Simulation summary

When rhombohedral Ag3Si2 [No. 166] is calculated with PBEsol, the bulk modulus K is 115 GPa. When trigonal Ba2Ni3 [No. 164] is calculated with HSE06, the bulk modulus K is 29 GPa. We ran HSE06 on tetragonal Y2FeZnC [No. 123] and found that its bulk modulus K is 114 GPa. We ran PBEsol on rhombohedral Sr3CaPt6Zn2 [No. 160] and found that its bulk modulus K is 115 GPa. We ran PBEsol on monoclinic AlGa3TiO8 [No. 8] and found that its bulk modulus K is 164 GPa. We ran r2SCAN on alpha-MgSO4 and found that its bulk modulus K is 80 GPa. Experimentally, MgSO4 (Cmcm) has a bulk modulus of 64.11 GPa (neutron powder diffraction to 6.4 GPa at room temperature). When cubic NiP2 [No. 205] is calculated with PET-OMAD-S (machine-learned potential), the bulk modulus K is 165 GPa. When tetragonal TaAsO5 [No. 85] is calculated with PBEsol, the bulk modulus K is 70 GPa.